First-principles data

- YVO3 [Imma], uniaxially strained by +2% along [010]: PBEsol total magnetic moment per atom 0.40 Bohr magnetons per atom
- InTiAs2 [P3m1]: HSE03 total magnetic moment per atom 0.25 Bohr magnetons per atom
- MnFe2Co4Ni5 [Pmmm]: PBEsol total magnetic moment per atom 1.34 Bohr magnetons per atom
- Tl6Ti2VF18 [P-3m1]: PBE+U total magnetic moment per atom 0.04 Bohr magnetons per atom
- manganese(II) selenide (MnSe) [R-3m]: vdW-DF total magnetic moment per atom 0.00 Bohr magnetons per atom
- Cd2MnSeTe2 [Imm2]: LDA total magnetic moment per atom 0.83 Bohr magnetons per atom
- MgY4ScFe2 [R-3m]: PBEsol total magnetic moment per atom 0.32 Bohr magnetons per atom
- LiCo4Au2Cd [Pmmm]: PBE total magnetic moment per atom 0.82 Bohr magnetons per atom
- W3ReS8 [P-6m2], P = 0.5 GPa: SCAN total magnetic moment per atom 0.06 Bohr magnetons per atom
- InVSe4 [P2_1/c], +1% [010] uniaxial strain, lateral dimensions fixed: PBEsol total magnetic moment per atom 0.25 Bohr magnetons per atom
- La2TiCoO6 [Fm-3m], at 8 GPa: PBEsol+U total magnetic moment per atom 0.30 Bohr magnetons per atom
- Sr2CoAg [P4/mmm]: PBEsol total magnetic moment per atom 0.17 Bohr magnetons per atom
- MnRh2Lu [Fm-3m]: WC total magnetic moment per atom 1.10 Bohr magnetons per atom
- MnFeCoNi [Pmm2], -0.8% biaxial strain parallel to (001): PBEsol total magnetic moment per atom 0.91 Bohr magnetons per atom; vs measured: unstrained MnFeCoNi (fcc, Fm-3m): saturation moment per atom = 0.19 μB (as-cast, not at 0 K)
- VWSe2Te2 [P3m1], at the lattice parameters of NbWSe2Te2: PBE+D3(BJ) total magnetic moment per atom 0.14 Bohr magnetons per atom
- eta carbide (Fe2C), FM: WC total magnetic moment per atom 0.98 Bohr magnetons per atom; vs measured: Fe2C (ε): saturation moment per atom = 1.15 μB
- Bi2FeAlO6 [R3], +3% biaxial strain in the (0001) plane: PBEsol0 (remark: not the ground state) total magnetic moment per atom 0.50 Bohr magnetons per atom
- Co5Cu [P-62m]: PBEsol total magnetic moment per atom 1.36 Bohr magnetons per atom
- Li7MnAs4 [P-42m]: PBEsol total magnetic moment per atom 0.17 Bohr magnetons per atom
- EuSrVO4 [I4mm]: LAK total magnetic moment per atom 1.14 Bohr magnetons per atom
- CuNiF4 [Cmmm], uniaxially strained by -3% along [100]: PBE (remark: doubtful) total magnetic moment per atom 0.17 Bohr magnetons per atom
- FePtB [Ima2], at the lattice parameters of FeNiB: PBEsol total magnetic moment per atom 0.48 Bohr magnetons per atom
- Hf2Cr3CN4 [R-3m], at the lattice parameters of Hf2Ti3CN4: r2SCAN total magnetic moment per atom 0.87 Bohr magnetons per atom
- Ba3RhCrO6 [R-3c]: r2SCAN total magnetic moment per atom 0.00 Bohr magnetons per atom
- HfNi2 [Fd-3m], at the lattice parameters of HfZn2: r2SCAN total magnetic moment per atom 0.00 Bohr magnetons per atom
- AgCu2Co2 [R3m]: r2SCAN total magnetic moment per atom 0.74 Bohr magnetons per atom
- Li4Cr3NiO8 [R-3m]: LDA (remark: not the ground state) total magnetic moment per atom 0.62 Bohr magnetons per atom
- orthorhombic FeSe [Cmme], -1.5% biaxial strain in the (001) plane: LDA total magnetic moment per atom 0.00 Bohr magnetons per atom
- VFeSb [F-43m], at the lattice parameters of NbFeSb: LDA (VWN) total magnetic moment per atom 0.00 Bohr magnetons per atom
- Sn2HfRuO6 [C2/m]: TPSS total magnetic moment per atom 0.20 Bohr magnetons per atom
- NiFe2 [Fm-3m]: RPBE total magnetic moment per atom 2.20 Bohr magnetons per atom
- iron palladium (FePd) [Pm-3m], P = 1.5 GPa: LDA (remark: not the ground state) total magnetic moment per atom 1.66 Bohr magnetons per atom; vs measured: Fe0.5Pd0.5 (alloy, Fm-3m) at ambient pressure: saturation moment per atom = 1.586 μB